We ran EAM (force field) on Cu₃Co in R3̄m (remark: without LO-TO splitting) and found that its top optical phonon is 265 cm⁻¹.

When o-hafnia in Pca2₁ (+1% biaxial strain in the (100) plane) is calculated with r2SCAN (remark: without LO-TO splitting), the top optical phonon is 729 cm⁻¹. In experiments on unstrained HfO2 (monoclinic, P21/c), the highest zone-centre phonon is 774 cm⁻¹ (highest Raman-active mode, Raman spectroscopy).

When Tl₄O₄ClFI₂ in Fmm2 is calculated with LDA, the density of states within about 0.4 eV of the Fermi level is 0.144 states/eV per atom.

When CdSnSTe in Cm is calculated with PET-OMat-S (machine-learned potential), the highest zone-centre vibration of the computed cell is 244.6 cm⁻¹.

When KTlS5 in Cm is calculated with PBEsol, the bulk modulus is 12 GPa.

We ran MACE-MPA-0 (machine-learned potential) on ScGaAl₂N₄ in P4̄2m and found that its lowest optical phonon at the zone centre (negative if imaginary) is 194.2 cm⁻¹.

We ran r2SCAN on Rb₃K₃Hg₃TeSe₂ in Imm2 and found that its density is 5.016 g/cm³, its mean distance to the nearest neighbour is 3.496 Å, its lattice constant a is 5.806 Å, its lattice constant b is 17.42 Å, its lattice constant c is 8.252 Å and its mean distance from Te to its 8 nearest neighbours is 3.672 Å.

When Li2BaCaP2 in P-3m1 is calculated with LDA (remark: doubtful), the static permittivity is 27.2.

We ran PET-OMat-S (machine-learned potential) on ordered Zr₀.₅Ti₀.₅Ni₃ in Cmmm and found that its energy of formation is -0.40 eV per atom.

When Ba₂Sr₂Bi₂O in I4/mmm is calculated with PBEsol+D3 (remark: doubtful: the cell and its end members may not have kept one structure), the energy of mixing from Ba4Bi2O and Sr4Bi2O in the I4/mmm structure is 87.14 meV/atom.

When zinc zirconate (ZnZrO₃) in R3̄ is calculated with SevenNet-0 (machine-learned potential), the shear modulus (Hill average) is 28.80 GPa, the Young's modulus (Hill average) is 81.29 GPa, the elastic constant C11 is 252.6 GPa, the elastic constant C12 is 149.3 GPa, the elastic constant C13 is 100.6 GPa and the elastic constant C33 is 193.9 GPa.

We ran PBEsol on NbWRuC3 in Cm and found that its lowest optical phonon at the zone centre (negative if imaginary) is 185.0 cm⁻¹, its electron-phonon coupling constant λ is 0.371 and its electrons' mean free path at 300 K is 6.589 nm.

We ran PBEsol on Ba₂PtO₄ in Cmmm (remark: doubtful: the gap is so narrow that the bands may be inverted) and found that its mean electron mass is 2.19 electron masses.

We ran r2SCAN+SOC on dihafnium silicide (Hf₂Si) in I4/mcm and found that its density of states within about 0.2 eV of the Fermi level is 0.366 states/eV per atom.

We ran AM05 on hafnium(IV) nitride (Hf₃N₄) in C2/m and found that its theoretical smallest direct gap is 0.940 eV. In experiments on Hf3N4 (cubic (c-Hf3N4), I-43d), the band gap is 1.8 eV.

When Y2Ag2Se3S in Cm (at 6 GPa) is calculated with PBEsol (remark: without LO-TO splitting), the top optical phonon is 307 cm⁻¹.

We ran r2SCAN on PbLa₂SnO₆ in R3 and found that its static permittivity is 22.3.

When Mn₃MoS₈ in R3̄m is calculated with r2SCAN+rVV10, the density is 3.759 g/cm³, the mean distance to the nearest neighbour is 2.362 Å, the lattice constant a is 6.793 Å, the lattice constant c is 17.15 Å, the mean distance from Mn to its 6 nearest neighbours is 2.357 Å and the mean distance from Mo to its 6 nearest neighbours is 2.420 Å.

When D0a NbNi₃ (-1% uniaxial strain along [010]) is calculated with r2SCAN, the volume is 12.0 Å³ per atom. As measured, unstrained NbNi3 (Pmmn) has a volume of 12.44 Å³/atom (diffraction).

We ran HSE06 on Nb2Pt in I4/mcm (-0.8% biaxial strain in the (001) plane) (remark: without LO-TO splitting) and found that its top optical phonon is 273 cm⁻¹.

When InAl2P2Sb in Cm (+2.4% uniaxial strain along [100]) is calculated with PBEsol, the lowest optical phonon at the zone centre (negative if imaginary) is 65.93 cm⁻¹, the mean lattice thermal conductivity at 300 K is 18.07 W/(m K) and the mean lattice thermal conductivity at 300 K with a single isotope of each element is 18.18 W/(m K).

When MgPbSSe in C2/m is calculated with HISS, the volume is 23.2 Å³ per atom.

When In3AlP3Sb in R3m is calculated with GFN1-xTB (tight binding) (remark: without LO-TO splitting), the top optical phonon is 363 cm⁻¹.

We ran rev-vdW-DF2 on AgAs in P-3m1 and found that its density of states within about 0.2 eV of the Fermi level is 0.394 states/eV per atom and its mean Fermi velocity is 7.109 10⁵ m/s.

We ran r2SCAN on SrCd₂F₆ in P3̄1m and found that its volume is 16.6 Å³ per atom.

When Nb2CuCS2 in P3m1 (at 7.5 GPa) is calculated with PBEsol+DMFT, the theoretical band gap is 0.00 eV.

When Pb₂Fe₂OS₂F₂ in I4/mmm is calculated with HSE06, the energy of formation is -1.42 eV per atom.

We ran r2SCAN on NbCoGa₂ in P4/mmm and found that its density is 8.663 g/cm³, its mean distance to the nearest neighbour is 2.558 Å, its lattice constant a is 2.891 Å, its lattice constant c is 6.678 Å and its mean distance from the Nb site to its 12 nearest neighbours is 2.851 Å.

When Pd₂AsTe in P6̄m2 is calculated with HISS, the density of states within about 0.2 eV of the Fermi level is 0.441 states/eV per atom and the mean Fermi velocity is 6.921 10⁵ m/s.

When La3Bi6SbAs2 in C2/m is calculated with PBEsol, the bulk modulus is 63 GPa.

When YPt5 in F-43m is calculated with MACE-MPA-0 (machine-learned potential), the energy of formation is -0.62 eV per atom.

We ran PET-OMat-S (machine-learned potential) on Li2MgZnAs2 in P-4m2 (2 + 2 superlattice) and found that its mean lattice thermal conductivity at 300 K is 3.966 W/(m K), its lattice thermal conductivity across the c axis at 300 K is 4.521 W/(m K), its lattice thermal conductivity along the c axis at 300 K is 2.854 W/(m K) and its mean lattice thermal conductivity at 300 K with a single isotope of each element is 4.049 W/(m K).